First-principles data

- Ba₃Sr₉Bi₄I₄Br₈ (space group P4/mmm), H interstitial defect: the study of a defect (r2SCAN, against HSE06's band edges, with one trapped carrier's self-interaction removed) defect's formation energy in mid-gap, under the growth that favours it 1.01 eV
- Ge₃SbTe₂ (space group P3m1), phosphorus dissolved at low concentration: DFT (r2SCAN) heat of solution of P -0.33 eV, heat of solution of P at saturation -0.28 eV, change of volume by one atom of P -3.2 Å³, excess of the heat at saturation over that from the element 0.05 eV
- HfNb₃Se₂ (space group Cm): r2SCAN+rVV10 density 8.57 g/cm³, energy above competing phases 30 meV/atom, cohesive energy 6.15 eV/atom, states at Fermi level 0.35 per eV per atom
- Mo₃CP(1 3 0) slab (space group Cmcm): DFT (r2SCAN) surface energy 1.07 J/m²
- ZrRh₃Au₂(101̄0) slab (space group P3̄m1): learned potential, on a structure that it relaxed and DFT didn't adsorption energy of CO by a learned potential, on a structure that it relaxed and DFT didn't -2.05 eV
- KBiTeO₆(0001) slab (space group P312): DFT (r2SCAN) surface energy 0.32 J/m²
- ilmenite-type NiMnO₃: hybrid DFT (HSE06) magnetic moment 0.20 μB per atom; vs measured: saturation moment per atom 0.088 μB (298 K, room temperature, not ground state)
- Sc₃V₂C₄ (space group R3̄m): DFT (r2SCAN) bulk modulus 145 GPa
- Ni₃Ga₂GeSi₃ (space group Cm): DFT (r2SCAN) shear modulus 61 GPa, Young's modulus 161 GPa
- Ta8W7Au6 (space group C2/m), (001) surface: the study of adsorption in HSE06+D4 (starting from r2SCAN's structures) adsorption energy of H by HSE06+D4 -0.07 eV
- B14As3P11 (space group R3m), (11-20) surface: r2SCAN+rVV10 surface energy 2.04 J/m²
- Fe₆Ga₂Al (space group C2/m): DFT (r2SCAN) largest atomic moment 2.70 μB, magnetisation 1.57 T, size of the spin polarisation at Fermi level 12 %, lead of parallel spins over the best other order 66 meV per magnetic atom
- Cu₂SiF₆ (space group Pa3̄): r2SCAN+U magnetic moment 0.00 μB per atom
- NaBiO₃ (space group P3̄1c): hybrid DFT (HSE06) volume 14.7 Å³ per atom; vs measured: NaBiO3 (R-3): volume 14.30 Å³/atom (diffraction)
- TiGeSi (space group Cmcm): DFT (r2SCAN) density 5.43 g/cm³, cohesive energy 4.89 eV/atom, states at Fermi level 0.228 per eV per atom
- Mg₂MoO₅ (space group C2/m): DFT (r2SCAN) bulk modulus 54 GPa
- olivine Mg₂SiO₄: HSEsol calculated least direct gap 6.71 eV, density 3.29 g/cm³, energy above competing phases -24 meV/atom; vs measured: band gap 8.7 eV (forsterite, 300 K, normal-incidence specular reflectance), density 3.21 g/cm³ (forsterite, given as specific gravity)
- PtAg2 (space group Immm), (010) surface: r2SCAN+rVV10 surface energy 1.48 J/m²
- LuCoC (space group P4₂/mmc): DFT (r2SCAN) formation energy -0.39 eV per atom
- Sc₅Hf₂Cd₂B₁₂(0001) slab (space group P3̄m1): DFT (r2SCAN) work function 4.27 eV
- CaSc4Al6O16 (space group C2/m): DD-r2SCANH calculated band gap 7.62 eV
- CuInSnS4 (space group Imma), (110) surface: DFT (r2SCAN) surface energy 0.39 J/m²
- Sm₂Sn₂O₇ (space group Fd3̄m): DFT (r2SCAN) volume 13.2 Å³ per atom
- Sc₃Ni₈Si₄ (space group Fm3̄m): DFT (r2SCAN) bulk modulus 177 GPa
- BePdSe₂ (space group P4₂/mmc): DFT (r2SCAN) volume 19.4 Å³ per atom
- BaCaSi (space group P6̄2m): r2SCAN+rVV10 magnetic moment 0.00 μB per atom
- NiTh(BO₃)₂ (space group R3̄): r2SCAN+U volume 11.0 Å³ per atom
- Ir₂Pt₂Cu(0001) slab (space group R3̄m), slab: large: RPBE adsorption energy of H by RPBE -0.19 eV, adsorption energy of OOH by RPBE 4.45 eV, adsorption energy of H less that of OOH by RPBE -4.64 eV
- CuGeO₃ (space group P1̄): r2SCAN+U+rVV10 volume 10.8 Å³ per atom; vs measured: CuGeO3 (Pmma): volume 11.95 Å³/atom (diffraction)
- Ta5Zn (space group P4/mmm): DFT (r2SCAN) volume 17.3 Å³ per atom
- ScHf₃Al₈ (space group R3m): DFT (r2SCAN) density 6.38 g/cm³, energy above competing phases 6 meV/atom, cohesive energy 4.83 eV/atom, states at Fermi level 0.37 per eV per atom
- Li₄Sr₂CaSi₂N₆(1 1 0) slab (space group C2/m): DFT (r2SCAN) surface energy 1.15 J/m²